Computed values

Formula; Symmetry; System; Method; Calculated band gap Eg [eV]; experiment
Ti9Zn3CN2; P-3m1, #164; -; HSE06; 0.00; -
KLiCd3O4; Cm, #8; -; evGW@r2SCAN; 2.20; -
Ti5WMn4; P4/mmm, #123; at a pressure of 8 GPa; HSE06; 0.00; -
Co4NiCu; P-6, #174; -; LDA; 0.00; -
InAl3P4; Amm2; -2% biaxial strain in the (100) plane; r2SCAN0; 2.92; -
double perovskite Ba2CuOsO6; -; -; TM; 0.00; -
Pb4ZnS5; R-3m; -; HSE06; 0.64; -
Cu2SiSe3; Cc, #9; +2.25% equibiaxial strain in (010); MN15-L; 0.96; -
La2Bi2O4I3Br; I4mm, #107; -; evGW0@PBEsol; 3.09; -
2H-WS2; P6_3/mmc, #194; applied [11-20]–[1-100] shear of +2.4%; HSE06+D3; 1.67; unstrained WS2 (P63/mmc): band gap 1.4 eV (bulk, indirect)
Kr; P6_3/mmc, #194; -; HSEsol; 8.62; Kr (solid): band gap 11.6 eV (ionization to conduction band bottom)
InCl3; -; sheet, on the lattice of InBr3; HSE06; 4.82; -
L11 PtCu; R-3m; -1.6% biaxial strain in the (10-10) plane; r2SCAN; 0.00; -
Ag2O3; Fdd2, #43; +1% equibiaxial strain in (100); HSE06; 1.71; -
RuPdCo; P3m1, #156; -; PBEsol+DMFT; 0.00; -
CoCu3; P4/nmm; -; HSE06; 0.00; -
TiMo3Se7Te; P3m1, #156; -; HSE06+D3(BJ); 0.00; -
Ag3POS3; Cm, #8; -; HSE06; 1.95; -
Cu2B2S3Se; Pc; +1.5% uniaxial strain along [100]; HLE16; 2.74; -
SnCd3STe3; P3m1, #156; -0.8% equibiaxial strain in (11-20); MS0; 0.00; -
Mn2SeTe; Cm, #8; -; PBE0; 3.13; Mn2SeTe (alloy, P63mc): band gap 2.7 eV (film, UV-visible optical transmission)
Sr2TaNbN2O4; P4cc, #103; at a pressure of 2.5 GPa; r2SCAN+rVV10; 1.69; -
Tl2PdF3I; Amm2, #38; -; r2SCAN; 0.87; -
V6CuTeSe; P-6; -; HSE06; 0.00; -
LaPdCuZn; R3m, #160; -1.5% biaxial strain parallel to (0001), zero out-of-plane strain; HSE06; 0.00; -
RbBrCl2; R-3m, #166; +2% equibiaxial strain in (0001); evGW@r2SCAN; 6.22; -
MgZn3S2Se2; R3m, #160; -; HSE06; 2.64; -
Y4PdAu2Zn; R-3m, #166; constrained to the Y4PdCu2Zn lattice; BEEF-vdW; 0.00; -
B20 CoSi; -; uniaxial [111] strain of +1%; HSE06; 0.00; -
MnPdP; P-62m; spins up-up-down; HSE12s; 0.00; -
BeGa2Te4; I-4, #82; +2% biaxial strain parallel to (001), zero out-of-plane strain; r2SCAN; 1.33; -
LaNiBi2; P4/nmm; on the lattice of LaNiSb2; PBEsol; 0.00; -